DFT results

According to PBEsol, zinc monoxide (remark: doubtful) has an εs of 11. As measured, it has a static permittivity of 8.84 (compressional-mode transducer orientation).
According to PBEsol, LiO2Cl in Cmcm has an εs of 5.
At the r²SCAN level, carbon dioxide in #14 shows an εs of 6. In experiments on CO2 (Pa-3), the static permittivity is 2.12 (polycrystal, 96% dense, time-domain reflectometry).
At the PBEsol level, Mg3Ga2O6 in #160 shows an εs of 12.